Computed values

With DFT (PBEsol), we obtain for half-Heusler SnIrTa a reciprocal of the direction-averaged inverse hole effective mass of 0.691 mₑ, a Voigt–Reuss–Hill shear modulus of 80.32 GPa, a VRH-averaged elastic modulus E of 212.3 GPa, an elastic constant C11 of 294.3 GPa and an elastic constant C12 of 150.6 GPa.
With Stillinger-Weber (force field), we obtain for HgZn3Se3Te (P3m1) a cell volume per atom of 25.2 Å^3/atom.
With mBEEF, we obtain for molybdenum mononitride (MoN) (P6₃/mmc) (at 6 GPa) a cell volume per atom of 9.7 Å^3/atom. In experiments on MoN (P63mc) at ambient pressure, the volume is 10.01 Å³/atom (diffraction).
Calculations on Sc3Pd2Ni (P4/mmm) (-3% uniaxial strain along [110]) with MACE-MPA-0 (machine-learned potential) yield a cell volume per atom of 17.2 Å^3/atom.
Calculations on CuZnV₄C₂ (P6̄m2) with HISS yield a calculated energy band gap of 0.00 eV.
With HSE06 hybrid DFT, we obtain for zinc-blende lanthanum nitride a calculated energy band gap of 2.18 eV.
With r²SCAN+D3(BJ), we obtain for 3R-niobium disulfide (+1% biaxial strain in the (0001) plane, other dimensions held) a density of states N(E) averaged over approximately E_F ± 0.2 eV of 0.969 states/eV per atom, a mean magnitude of the group velocity on the Fermi surface of 2.073 10⁵ m/s, an elastic strain energy of 3.205 meV/atom and a half-trace of the in-plane stress tensor (compression negative) of 2.485 GPa.
Calculations on Ni₂LuSi₂ (I4/mmm) (+2% uniaxial strain along [100]) with DFT (PBEsol) (remark: without LO-TO splitting) yield a top zone-centre optical mode of 437 cm-1.
Calculations on Ac2O3 (P-3m1) with HSE06 hybrid DFT yield a calculated energy band gap of 4.95 eV.
Calculations on ZnCd₂Mg₃Se₆ (P3m1) with DFT (PBEsol) (remark: doubtful) yield an ε_∞ (isotropic average) of 6.043, a lattice thermal conductivity at 300 K, averaged over x, y and z of 4.920 W/(m·K), a basal-plane (⊥ c) lattice thermal conductivity at T = 300 K of 5.966 W/(m·K), a lattice contribution to the c-axis thermal conductivity at 300 K of 2.828 W/(m·K), an orientation-averaged phonon thermal conductivity at 300 K for isotopically pure material of 5.080 W/(m·K) and a n_avg (long-wavelength limit, mean over directions) of 2.458.
With PET-OMAD-S (machine-learned potential), we obtain for InNa₃Cl₆ (R3̄) a Voigt–Reuss–Hill shear modulus of 9.87 GPa, a VRH-averaged elastic modulus E of 25.71 GPa, an elastic constant C11 of 32.72 GPa, an elastic constant C12 of 15.16 GPa, an elastic constant C13 of 15.86 GPa and an elastic constant C33 of 37.01 GPa.
Calculations on SnCd₂Mg (P4/mmm) with DFT (PBEsol) yield an elastic constant C33 of 75.96 GPa, an elastic constant C44 of 10.88 GPa, a polycrystalline Poisson's ratio ν (Hill average) of 0.390, a longitudinal wave speed c_L in a polycrystal of 3.208 km/s, a polycrystalline transverse sound velocity of 1.361 km/s and a Debye temperature from elastic constants of 163.1 K.
With SevenNet-0 (machine-learned potential), we obtain for TaVC (P2₁/m) (remark: without LO-TO splitting) a top zone-centre optical mode of 611 cm-1.
Calculations on SnGe₃Se₈ (C2) with DFT (PBEsol) (remark: doubtful) yield an ε_∞ (isotropic average) of 8.163 and a n_avg (long-wavelength limit, mean over directions) of 2.857.
Calculations on AlBN₂ (R3m) (+2% biaxial strain in the (0001) plane) with PET-MAD-S 1.6 (machine-learned potential) yield an elastic strain energy of 11.30 meV/atom and a half-trace of the in-plane stress tensor (compression negative) of 10.81 GPa.
Calculations on ScPtBi (F-43m) with DFT-LDA yield a cell volume per atom of 21.7 Å^3/atom.
With r2SCAN meta-GGA, we obtain for Zn₂YGe (P4/mmm) (+1.6% biaxial strain in the (001) plane) an out-of-plane strain ε_⊥ for the (001) orientation of -0.869 %.
Calculations on AlInPAs (Pmm2) (+1.5% uniaxial strain along [001], other dimensions held) with HSE06 hybrid DFT (remark: without LO-TO splitting) yield a top zone-centre optical mode of 414 cm-1.
Calculations on InAg₈Au₂Sb (C2/m) (at 10 GPa) with r²SCAN+D3(BJ) (remark: doubtful) yield a density of states N(E) averaged over approximately E_F ± 0.4 eV of 0.218 states/eV per atom.
Calculations on WMoSrBaO₈ (I4̄m2) with r²SCAN-L yield an effective mass of electrons of 1.37 mₑ.
With AK13, we obtain for FrBrCl (C2/m) an ε_∞ (isotropic average) of 2.815 and a n_avg (long-wavelength limit, mean over directions) of 1.678.
With HSE06 hybrid DFT, we obtain for Sn₂ZnPb₃Te₆ (Amm2) (remark: doubtful: the gap is so narrow that the bands may be crossed or inverted) a calculated lowest direct band-gap energy E_dir of 0.782 eV.
Calculations on GaAgBa (P4/nmm) with r2SCAN meta-GGA yield a cell volume per atom of 28.8 Å^3/atom.
Calculations on AlB2-type scandium diboride (+3% uniaxial strain along [0001], other dimensions held) with DFT (PBEsol) yield a density of states N(E) averaged over approximately E_F ± 0.2 eV of 0.326 states/eV per atom, a mean magnitude of the group velocity on the Fermi surface of 5.982 10⁵ m/s, an elastic strain energy of 10.11 meV/atom and a σ (uniaxial, tension positive) of 10.79 GPa.
Calculations on Hg₂Cu₄SiGeS₈ (Pm) with r2SCAN meta-GGA yield an effective mass of electrons of 0.14 mₑ.
With DFT (PBEsol), we obtain for Pd₂La₂GeAs (P6̄m2) a wavenumber of the lowest-lying optical phonon at the Brillouin zone centre (negative if imaginary) of 18.49 cm-1.
With DFT (PBEsol), we obtain for Nb₂W₂Ge₃Si₅ (P4mm) a density of states N(E) averaged over approximately E_F ± 0.4 eV of 0.268 states/eV per atom, a Voigt–Reuss–Hill shear modulus of 150.7 GPa, a VRH-averaged elastic modulus E of 359.0 GPa, an elastic constant C11 of 422.4 GPa, an elastic constant C12 of 40.80 GPa and an elastic constant C13 of 97.40 GPa.
With r2SCAN meta-GGA, we obtain for rock-salt ZrN (Fm-3m) a density of states N(E) averaged over approximately E_F ± 0.4 eV of 0.322 states/eV per atom.
Calculations on TaMoW2 (Fm-3m) with rSCAN yield a ΔH_f of -0.07 eV atom⁻¹.
With DFT-LDA, we obtain for La₂AsTe (R3̄m) (-0.5% biaxial strain in the (11-20) plane) a wavenumber of the lowest-lying optical phonon at the Brillouin zone centre (negative if imaginary) of 105.0 cm-1.
With r²SCAN+rVV10, we obtain for Sr2CaZn2P4 (C2/m) (remark: doubtful: it includes the strain energy of another functional's geometry) an E_mix (ref. Sr₃Zn₂P₄ and Ca₃Zn₂P₄, both C2/m) of -11.40 meV/atom.
Calculations on LaSc2NSe2 (P-3m1) with HSE06 hybrid DFT yield a cell volume per atom of 18.9 Å^3/atom.